{"compound": "hexagonal LaBr3", "space_group": "P63/m", "method": "revPBE+D3", "volume [Å³/atom]": 30.4, "measured": "volume = 30.98 Å³/atom (diffraction)"}
{"compound": "monoclinic CrS", "method": "PBE+D3", "remark": "D3 may have made this false", "formation energy [eV/atom]": -0.65, "measured": "formation enthalpy = -155.6 kJ/mol (monoclinic, 298 K)"}
{"compound": "tolbachite (CuCl2)", "space_group": "C2/m", "method": "HSEsol", "spin moment of Cu [μB]": 0.64, "measured": "ordered moment = 0.5 μB (for Cu, at 2 K, by neutron diffraction, on a powder)"}
{"compound": "rhombohedral TiF3", "space_group": "R-3c", "method": "vdW-DF-cx", "spin moment of Ti [μB]": 0.72}
{"compound": "monoclinic Pb7O4(BO3)Br3", "space_group": "C2/c", "method": "r²SCAN+rVV10, corrected for spin-orbit coupling", "formation energy [eV/atom]": -1.38}
{"compound": "Zr5Sn3", "space_group": "P63/mcm", "method": "MACE-MPA-0 (a learned potential that was trained on PBE), at its own relaxed structure and not DFT's", "volume [Å³/atom]": 23.1}
{"compound": "B2 RuAl", "space_group": "Pm-3m", "method": "r²SCAN+rVV10", "magnetic moment [μB/atom]": 0.00}
{"compound": "tetragonal Gd2CuO4", "space_group": "I4/mmm", "method": "hybrid DFT (HSE06)", "formation energy [eV/atom]": -2.72}
{"compound": "CsCl-type TmCd", "method": "r²SCAN0", "bulk modulus [GPa]": 68}
{"compound": "BaLa2In2Se7", "space_group": "Pbam", "method": "BLYP", "calculated band gap [eV]": 0.79}
{"compound": "honeycomb Li2IrO3", "method": "BLYP", "lattice constant a [Å]": 5.427, "lattice constant b [Å]": 8.587, "lattice constant c [Å]": 5.322, "cell angle β [degrees]": 111.72, "measured": "a = 5.17, b = 8.937, c = 5.123 Å (powder XRD, on the paper's own axes)"}
{"compound": "beta-SrCN2", "system": "on the r2SCAN structure", "method": "r²SCANh", "calculated band gap [eV]": 4.21}
{"compound": "phenacite-type Ge3N4", "method": "r²SCAN+D4", "lattice constant a [Å]": 8.024, "lattice constant c [Å]": 3.074, "measured": "a = 8.028, c = 3.077 Å (β)"}
{"compound": "CsErZnSe3", "space_group": "Cmcm", "method": "hybrid DFT (HSE06)", "remark": "4f levels left out", "calculated band gap [eV]": 3.15, "measured": "optical gap = 2.56 eV (for the face normal to the 10.9 Å axis, at an unstated temperature, by optical absorption, on a single crystal)"}
{"compound": "α-Sr3(PO4)2", "space_group": "R-3m", "method": "PBEsol, Reuss's bound at 300 K, on the crystal relaxed again in that", "bulk modulus [GPa]": 86, "measured": "bulk modulus = 89.5 GPa (powder, room-temperature synchrotron XRD in multianvil press to 20 GPa)"}
{"compound": "NaBa4Sb3O12", "space_group": "Im-3m", "method": "PBE0", "calculated band gap [eV]": 4.44}
{"compound": "olivine LiMgPO4", "method": "DFT (r2SCAN)", "static dielectric constant": 7.1, "measured": "static permittivity = 6.4 (ceramic, sintered at 950 C for 2 h)"}
{"compound": "orthorhombic Cd4P2I3", "space_group": "Pbca", "method": "BEEF-vdW", "volume [Å³/atom]": 30.9, "measured": "volume = 28.83 Å³/atom (diffraction)"}
{"compound": "SbTeI", "space_group": "C2/m", "method": "hybrid DFT (HSE06)", "lattice constant a [Å]": 14.777, "lattice constant b [Å]": 4.272, "lattice constant c [Å]": 9.720, "cell angle β [degrees]": 131.27, "measured": "a = 13.698, b = 4.229, c = 9.191 Å (monoclinic, single crystal, single-crystal XRD, on the paper's own axes)"}
{"compound": "orthorhombic Mn3B4", "space_group": "Immm", "method": "MS2", "formation energy [eV/atom]": -0.38, "measured": "formation enthalpy = -236.4 kJ/mol (orthorhombic, 298 K)"}
{"compound": "orthorhombic MgB4", "space_group": "Pnma", "method": "AM05", "volume [Å³/atom]": 8.8, "measured": "volume = 9.04 Å³/atom (diffraction)"}
{"compound": "GdPdBi", "space_group": "F-43m", "method": "r²SCAN0", "isotropic shear modulus [GPa]": 45.4, "isotropic Young's modulus [GPa]": 116, "isotropic Poisson's ratio": 0.282, "elastic constant C11 [GPa]": 147, "elastic constant C12 [GPa]": 60.1, "elastic constant C13 [GPa]": 60.1, "measured": "Young's modulus = 102 GPa (half-Heusler, polycrystal, PEM)"}
{"compound": "monoclinic GaTe", "space_group": "C2/m", "method": "BLYP", "remark": "it relaxed far from the starting structure; without LO-TO splitting", "highest zone-center phonon [cm-1]": 252, "measured": "highest zone-centre phonon = 284 cm⁻¹ (Raman scattering)"}
{"compound": "FeSi-type OsSi", "method": "revPBE", "calculated band gap [eV]": 0.50, "measured": "band gap = 0.34 eV (cubic FeSi type, 300 K)"}
{"compound": "Na3AlF6", "space_group": "P21/c", "method": "DFT (r2SCAN)", "formation energy [eV/atom]": -3.39, "measured": "formation enthalpy = -3312 kJ/mol (298 K, Kubaschewski's thermochemical tables)"}
{"compound": "LiTi2O4 spinel", "method": "DFT (r2SCAN)", "longitudinal speed of sound [km/s]": 8.01}
{"compound": "YAB (YAl3(BO3)4)", "space_group": "R32", "method": "DFT (r2SCAN)", "volume [Å³/atom]": 9.0, "measured": "volume = 9.02 Å³/atom (diffraction)"}
{"compound": "α-TeO2", "system": "on the r2SCAN structure", "method": "QSGW", "calculated least direct gap [eV]": 5.63, "measured": "smallest direct gap = 3.79 eV (alpha-TeO2 (paratellurite), powder, diffuse reflectance spectroscopy)"}
{"compound": "monoclinic NaNiO2", "method": "revTPSS", "formation energy [eV/atom]": -1.15}
{"compound": "spinel CoCr2O4", "space_group": "Fd-3m", "method": "r²SCAN+D3", "remark": "D3 may have made this false", "formation energy [eV/atom]": -2.14, "measured": "formation enthalpy = -1438 kJ/mol, or -2.1296 eV/atom (298 K)"}
{"compound": "lawsonite (CaAl2Si2O7(OH)2·H2O)", "space_group": "Cmcm", "method": "DFT-PBEsol", "calculated least direct gap [eV]": 5.20}
{"compound": "cubic SrF2", "method": "PBE+D3", "static dielectric constant": 7.4, "measured": "static permittivity = 6.45 (single crystal, 300 K, at 8.5 GHz)"}